{"formula": "CsRbCd2P2", "sg": "P4mm, tetragonal", "case": "ε_biax = -0.8% in the (001) plane", "xc": "PET-MAD-S 1.6+D3(BJ) (machine-learned potential)", "lowest ω_opt(Γ) (< 0 if imaginary) [cm⁻¹]": 66.62}
{"formula": "PtNiCu2", "sg": "Pmm2", "xc": "DFT (PBEsol)", "magnetic moment per atom [μ_B/atom]": 0.06}
{"formula": "Ag3ZnIn2", "sg": "P4/mmm, tetragonal", "xc": "DFT-LDA", "average volume per atom [Å³/atom]": 17.8}
{"formula": "Ag2Zn4AlSi", "sg": "P-6m2", "xc": "HSE06 hybrid DFT", "remark": "doubtful: it includes the strain energy of another functional's geometry", "heat of formation [eV per atom]": 0.21}
{"formula": "Au2CuSn", "sg": "R3m, rhombohedral", "xc": "DFT (PBEsol)", "bulk resistivity at room temperature [μΩ cm]": 12.7}
{"formula": "ordered HgSe0.5Te0.5", "sg": "P3m1, trigonal", "case": "with the lattice vectors of Cd2SeTe", "xc": "MACE-MPA-0 (machine-learned potential)", "remark": "without LO-TO splitting", "highest phonon wavenumber at q = 0 (without LO–TO splitting) [cm⁻¹]": 153}
{"formula": "TiNb2Mn3", "sg": "P4/mmm, tetragonal", "xc": "r2SCAN meta-GGA", "average volume per atom [Å³/atom]": 13.9}
{"formula": "SnGeSi", "sg": "P3m1, trigonal", "xc": "GFN1-xTB (tight binding)", "lowest ω_opt(Γ) (< 0 if imaginary) [cm⁻¹]": 30.14}
{"formula": "Ba2PtAu", "sg": "Amm2, orthorhombic", "case": "at p = 3 GPa", "xc": "optB88-vdW", "average volume per atom [Å³/atom]": 29.5}
{"formula": "ordered Ta0.2Nb0.8N", "sg": "P-6m2, hexagonal", "xc": "mBEEF", "DOS near E_F (about ±0.2 eV) [states/eV per atom]": 0.079}
{"formula": "Sc6AlGaSi4", "sg": "C2/m, monoclinic", "xc": "PET-OMat-S (machine-learned potential)", "polycrystalline transverse sound velocity [km s⁻¹]": 4.057, "Debye temperature derived from elastic moduli [K]": 502.8}
{"formula": "Cd2Zn3S4Se", "sg": "Imm2", "xc": "DFT-LDA", "average volume per atom [Å³/atom]": 21.3}
{"formula": "HfTa3CN3", "sg": "Pm-3m, cubic", "case": "with the lattice vectors of HfZr3CN3", "xc": "r2SCAN meta-GGA", "calculated band gap [eV]": 0.00}
{"formula": "Au", "case": "ε_biax = -1.5% in the (111) plane", "xc": "N12", "bulk resistivity × MFP, basal plane [10⁻¹⁶ Ω m²]": 8.359, "ρ_0λ along c [10⁻¹⁶ Ω m²]": 8.563, "average in-plane stress (tensile positive) [GPa]": -2.836}
{"formula": "Mo2O3", "sg": "R-3c", "case": "+0.5% uniaxial strain along [11-20]", "xc": "r2SCAN meta-GGA", "calculated band gap [eV]": 0.00}
{"formula": "MgCu2SiSSe3", "sg": "Cm, monoclinic", "xc": "DFT-LDA", "heat of formation [eV per atom]": -0.60}
{"formula": "PdSe", "sg": "P42/mmc", "xc": "HSE06 hybrid DFT", "DOS near E_F (about ±0.2 eV) [states/eV per atom]": 0.050}
{"formula": "AgAuS", "sg": "P21/m", "xc": "DD-RSH-CAM", "calculated band gap [eV]": 1.98}
{"formula": "FeNi5Te6", "sg": "R-3, rhombohedral", "xc": "DFT (PBEsol)", "DOS near E_F (about ±0.4 eV) [states/eV per atom]": 0.740, "degree of spin polarisation around E_F [%]": -6.35, "Hill shear modulus [GPa]": 41.65, "modulus of elasticity (Hill average) [GPa]": 111.4, "highest Γ-point phonon frequency of the simulation cell [cm⁻¹]": 221.8, "highest spin moment of any atom [μ_B]": 0.512}
{"formula": "Y2InAlS6", "sg": "R3, rhombohedral", "xc": "HSE06 hybrid DFT", "average volume per atom [Å³/atom]": 22.2}
{"formula": "RbAsTe2", "sg": "R3m", "xc": "HSE06 hybrid DFT", "calculated band gap [eV]": 1.18}
{"formula": "Hf2AlN", "sg": "Immm, orthorhombic", "xc": "HSE06 hybrid DFT", "DOS near E_F (about ±0.2 eV) [states/eV per atom]": 0.409, "mean Fermi speed [10⁵ m/s]": 5.317, "Hill shear modulus [GPa]": 94.83, "modulus of elasticity (Hill average) [GPa]": 237.3, "VRH Poisson's ratio": 0.251, "longitudinal acoustic velocity (polycrystalline average) [km s⁻¹]": 5.217}
{"formula": "BaNi2As2", "sg": "P-3m1", "xc": "WC", "calculated band gap [eV]": 0.00, "experiment": "BaNi2As2 (I4/mmm): band gap 0 eV (metallic, no gap)"}
{"formula": "SrCu2SiAs", "sg": "I4mm, tetragonal", "xc": "HSE06 hybrid DFT", "lowest ω_opt(Γ) (< 0 if imaginary) [cm⁻¹]": 75.18}
{"formula": "Si2GeSSe5", "sg": "P3m1, trigonal", "xc": "r2SCAN+rVV10", "heat of formation [eV per atom]": -0.35}
{"formula": "AlAsO4", "sg": "F-43m, cubic", "xc": "HSE06 hybrid DFT", "ρ [g/cc]": 2.306, "average nearest-neighbor distance ⟨d_NN⟩ [Å]": 1.670, "lattice parameter a [Å]": 7.818, "⟨d⟩ from the As site to its 4 NNs [Å]": 1.658, "experiment": "AlAsO4 (alarsite, P3121): density 3.32 g/cm³"}
{"formula": "GaSbTa2O8", "sg": "P2, monoclinic", "xc": "MACE-MPA-0 (machine-learned potential)", "average volume per atom [Å³/atom]": 12.4}
{"formula": "ScHfZnSn", "sg": "P4mm, tetragonal", "xc": "rev-vdW-DF2", "calculated band gap [eV]": 0.00}
{"formula": "Mo3W2Al", "sg": "P4/mmm, tetragonal", "xc": "DFT (PBEsol)", "remark": "without LO-TO splitting", "highest phonon wavenumber at q = 0 (without LO–TO splitting) [cm⁻¹]": 308}
{"formula": "In2Ga3As2Sb3", "sg": "R3m, rhombohedral", "xc": "DFT (PBEsol)", "average volume per atom [Å³/atom]": 28.5}
{"formula": "SnCdSeTe", "sg": "P63mc", "case": "on the lattice of SnZnSeTe", "xc": "HSE06 hybrid DFT", "calculated band gap [eV]": 0.75}
{"formula": "MgGeZn2O4", "sg": "Pmm2, orthorhombic", "xc": "rVV10", "remark": "without LO-TO splitting", "highest phonon wavenumber at q = 0 (without LO–TO splitting) [cm⁻¹]": 582}